{"compound": "AlPdSr2", "space_group": "R3m, no. 160", "method": "LDA", "N(E) within ~0.4 eV of EF [states/eV per atom]": 0.773}
{"compound": "AgPd7", "space_group": "Fm-3m, no. 225", "system": "neutral Ag-on-Pd antisite defect (next to 12 Pd), periodic cell with 32 atoms", "method": "mBEEF", "N(E) within ~0.4 eV of EF [states/eV per atom]": 1.253}
{"compound": "Co9MnV2", "space_group": "P4/mmm, no. 123", "system": "substitutional Fe on the Co site (site 1 of 4), 11.1% Fe doping", "method": "PBEsol+SOC", "remark": "doubtful", "N(E) within ~0.4 eV of EF [states/eV per atom]": 1.130, "total spin moment ms of the cell [Bohr magnetons]": 0.217, "maximum site-projected spin moment [Bohr magnetons]": 1.942, "maximum absolute m_orb over all atomic sites [Bohr magnetons]": 0.049}
{"compound": "InNbV4", "space_group": "F-43m, no. 216", "method": "SCAN+rVV10", "N(E) within ~0.4 eV of EF [states/eV per atom]": 1.138}
{"compound": "CoSiTi", "space_group": "P-62m, no. 189", "system": "substitutional In on the Ti site, site fraction 1/9", "method": "HSE", "remark": "doubtful: the average over energy may be far from the value at the Fermi level itself, and can even change the other way", "N(E) within ~0.4 eV of EF [states/eV per atom]": 0.349}
{"compound": "La3Pt4", "space_group": "R-3, no. 148", "system": "substitutional Pd on the Pt site (site 2 of 3), site fraction 1/16", "method": "r²SCAN", "N(E) within ~0.4 eV of EF [states/eV per atom]": 0.487}
{"compound": "N2YZr", "space_group": "R-3m, no. 166", "system": "substitutional Hf on the Zr site, site fraction 1/7", "method": "r²SCAN", "N(E) within ~0.4 eV of EF [states/eV per atom]": 0.215}
{"compound": "BiSc2Se", "space_group": "R-3m, no. 166", "method": "HSEsol", "N(E) within ~0.4 eV of EF [states/eV per atom]": 0.380}
{"compound": "niobium gallium carbide MAX phase", "method": "OFR2", "N(E) within ~0.4 eV of EF [states/eV per atom]": 0.411}
{"compound": "Bi3Ca5", "space_group": "P63/mcm, no. 193", "system": "substitutional As on the Bi site, site fraction 1/12", "method": "r²SCAN+SOC", "N(E) within ~0.4 eV of EF [states/eV per atom]": 0.276}
{"compound": "Co7Hf4Si6", "space_group": "Im-3m, no. 229", "system": "substitutional Al on the Co site (6-fold site), site fraction 1/14", "method": "GGA-PBEsol", "N(E) within ~0.4 eV of EF [states/eV per atom]": 0.583}
{"compound": "B2 CuPd", "space_group": "Pm-3m, no. 221", "system": "substitutional Bi on the Pd site, site fraction 1/16", "method": "GGA-PBEsol", "remark": "doubtful", "N(E) within ~0.4 eV of EF [states/eV per atom]": 0.611}
{"compound": "ordered Fe8In0.5Ga0.5", "space_group": "C2/m, no. 12", "method": "GGA-PBEsol", "N(E) within ~0.4 eV of EF [states/eV per atom]": 1.003, "spin polarisation near the Fermi level [%]": 8.87, "maximum site-projected spin moment [Bohr magnetons]": 2.287, "excess enthalpy over a mechanical mixture of I4/mmm Fe8Ga and I4/mmm Fe8In [meV/atom]": 8.096}
{"compound": "AgLa3Pd2", "space_group": "R-3c, no. 167", "system": "neutral Ag-on-Pd antisite defect, periodic cell with 24 atoms", "method": "r²SCAN+D3(BJ)-ATM", "N(E) within ~0.4 eV of EF [states/eV per atom]": 0.881}
{"compound": "Au6CuInSn8", "space_group": "P-3m1, no. 164", "method": "LDA", "remark": "doubtful", "N(E) within ~0.4 eV of EF [states/eV per atom]": 0.352}
{"compound": "Co3Fe2Ir7", "space_group": "Cmmm, no. 65", "method": "AM05", "N(E) within ~0.4 eV of EF [states/eV per atom]": 1.259, "spin polarisation near the Fermi level [%]": -4.37, "maximum site-projected spin moment [Bohr magnetons]": 2.514}
{"compound": "Co3V", "space_group": "Pm-3m, no. 221", "method": "HSE", "N(E) within ~0.4 eV of EF [states/eV per atom]": 0.359}
{"compound": "Pd12Ti3Y", "space_group": "P4/mmm, no. 123", "system": "neutral B interstitial defect, periodic cell with 32 atoms", "method": "optB88-vdW", "N(E) within ~0.4 eV of EF [states/eV per atom]": 0.934}
{"compound": "Se4Zr3", "space_group": "P-1, no. 2", "method": "GGA-PBEsol", "N(E) within ~0.4 eV of EF [states/eV per atom]": 0.566}
{"compound": "Ti2TaSn", "space_group": "P42/mmc", "system": "neutral Ta-on-Sn antisite, 32-atom cell", "method": "GGA-PBEsol", "N(E) within ~0.4 eV of EF [states/eV per atom]": 1.255}
{"compound": "Mo2Se6Zr", "space_group": "P-31c, no. 163", "method": "rev-vdW-DF2", "N(E) within ~0.4 eV of EF [states/eV per atom]": 0.540}
{"compound": "Nb6Mn5Ru", "space_group": "Immm", "method": "N12", "remark": "doubtful: the average over energy may be far from the value at the Fermi level itself, and can even change the other way", "N(E) within ~0.4 eV of EF [states/eV per atom]": 0.643}
{"compound": "PtBi2", "space_group": "P-3m1", "method": "MN12-SX", "N(E) within ~0.4 eV of EF [states/eV per atom]": 0.491}
{"compound": "PtIn2", "space_group": "Fm-3m", "system": "V substituting for Pt, 1 in 8", "method": "GGA-PBEsol", "N(E) within ~0.4 eV of EF [states/eV per atom]": 0.453, "spin polarisation near the Fermi level [%]": 2.48, "total spin moment ms of the cell [Bohr magnetons]": 2.338, "maximum site-projected spin moment [Bohr magnetons]": 2.059}
{"compound": "Heusler Co2FeSi", "method": "HSEsol", "N(E) within ~0.4 eV of EF [states/eV per atom]": 0.113, "spin polarisation near the Fermi level [%]": 99.91, "maximum site-projected spin moment [Bohr magnetons]": 3.304, "experiment": "ordered moment 2.6 μB (L2_1 full Heusler, for Fe, 300 K, XMCD at L2)"}
{"compound": "InNi6Sn", "space_group": "P-6m2, no. 187", "system": "neutral In-on-Ni antisite defect (site 1 of 2), periodic cell with 24 atoms", "method": "HISS", "N(E) within ~0.4 eV of EF [states/eV per atom]": 0.335}
{"compound": "Al4Co2CuRu", "space_group": "C2/m, no. 12", "method": "GGA-PBEsol", "N(E) within ~0.4 eV of EF [states/eV per atom]": 0.407}
{"compound": "L12 AuCu3", "system": "substitutional Pd on the Au site, site fraction 1/8", "method": "LDA", "N(E) within ~0.4 eV of EF [states/eV per atom]": 0.276}
{"compound": "Ba6RhSb2", "space_group": "P31m", "system": "neutral C interstitial, 27-atom cell", "method": "r²SCAN", "N(E) within ~0.4 eV of EF [states/eV per atom]": 0.662}
{"compound": "Mg12Nd", "space_group": "C2/m, no. 12", "method": "r²SCAN", "N(E) within ~0.4 eV of EF [states/eV per atom]": 0.493, "spin polarisation near the Fermi level [%]": 20.17, "maximum site-projected spin moment [Bohr magnetons]": 3.157}
{"compound": "hexagonal cuprous phosphide", "system": "neutral missing Cu atom (site 3 of 4), periodic cell with 24 atoms", "method": "LDA", "N(E) within ~0.4 eV of EF [states/eV per atom]": 0.177}
{"compound": "Al4SiSr2Zn3", "space_group": "P-4m2, no. 115", "system": "neutral Al self-interstitial, periodic cell with 30 atoms", "method": "HSE", "N(E) within ~0.4 eV of EF [states/eV per atom]": 0.263}